HfSe$_2$, two-dimensional structure | PBEsol | density of states within about 0.4 eV of the Fermi energy: 0.152 states/eV per atom
TiO$_2$-II (space group Pbcn, orthorhombic) | r2SCAN | average volume per atom: 10.3 Å³/atom [lab value: TiO2 (P42/mnm): volume 10.40 Å³/atom (diffraction)]
tetrataenite (NiFe), (1 1 0) surface plane, film thickness 3.5 Å | PBEsol | workfunction: 4.71 eV
SnVS$_4$ (space group P2/m, monoclinic) | r2SCAN (remark: not the ground state) | density of states within about 0.4 eV of the Fermi energy: 0.429 states/eV per atom | highest spin magnetic moment among all atomic sites: 1.084 Bohr magnetons
Hf2TiWSi8 (space group C222) | PBE | lattice constant a: 8.432 Å | unit cell dimension b: 8.725 Å | unit-cell edge length c: 4.892 Å | D$_{calc}$: 7.506 g/cm^3 | mean nearest-neighbor separation: 2.572 Å | average distance between Hf and its 14 nearest neighbours: 2.892 Å
Al$_2$CuCo(1 0 0) (space group Pmn2$_1$, orthorhombic), film thickness 8.3 Å | LDA | workfunction: 4.65 eV
GaInNSb (space group R3m, rhombohedral) | PET-MAD-S 1.6 (machine-learned potential) | C$_{44}$: 20.44 GPa
Cd$_3$Sc(0001) (space group P6$_3$/mmc, hexagonal), film thickness 12.0 Å | PBEsol | density of states within about 0.2 eV of the Fermi energy: 0.544 states/eV per atom
Y2Sc2AlN5 (space group Cm) | LAK (remark: doubtful: it includes the strain energy of another functional's geometry) | formation energy per atom: -1.67 eV per atom
Ge$_3$STe$_2$ (space group Cm, monoclinic) | SevenNet-0 (machine-learned potential) (remark: doubtful: it relaxed to a cell whose proportions differ from the given one's by over 8%) | lowest optical phonon frequency at Γ (imaginary shown as negative): 51.07 1/cm
BiSb$_3$(11$\bar{2}$0) (space group R3m, rhombohedral), film thickness 8.7 Å | PBEsol | ionization energy: 4.31 eV
TiSi$_2$, (001)-oriented slab, thickness ≈ 11 Å, Zr substituted for the outermost Ti | r2SCAN | calculated band gap: 0.00 eV